Simulation summary

Q: What does r²SCAN give for Au3LaCa2 (Cmmm)?
A: The volume is 24.6 Å³/atom.

Task: estimate the r²SCAN result for ErZr3Ir2 (Fd-3m).
Answer: volume 21.2 Å³/atom

Q: What does r²SCAN give for NbO (Pm-3m)?
A: The volume is 12.5 Å³/atom.
Measurements on it find a volume of 12.44 Å³/atom (diffraction).

Q: What does r²SCAN+U+rVV10 give for MnCuCl3 (R-3)?
A: The volume is 20.9 Å³/atom.

Task: estimate the r²SCAN result for FeMn3 (P1).
Answer: volume 13.5 Å³/atom

Task: estimate the r²SCAN+rVV10 result for ScSbTe3 (R3m).
Answer: volume 31.2 Å³/atom

Task: estimate the r²SCAN+rVV10 result for K2ZnI4 (P21/m).
Answer: volume 39.9 Å³/atom

Q: What does HSE give for SrCd15O16 (Im-3m)?
A: The volume is 13.2 Å³/atom.

Task: estimate the r²SCAN result for Hf2In3C4 (P63/mmc).
Answer: volume 14.9 Å³/atom

Task: estimate the r²SCAN result for Ca3ScB3O9 (R-3).
Answer: volume 11.6 Å³/atom

Task: estimate the HSE result for Nb8Ta3BiO28F4 (Cmmm).
Answer: volume 12.1 Å³/atom

Task: estimate the r²SCAN result for CuGaTeSe (Cc).
Answer: volume 24.5 Å³/atom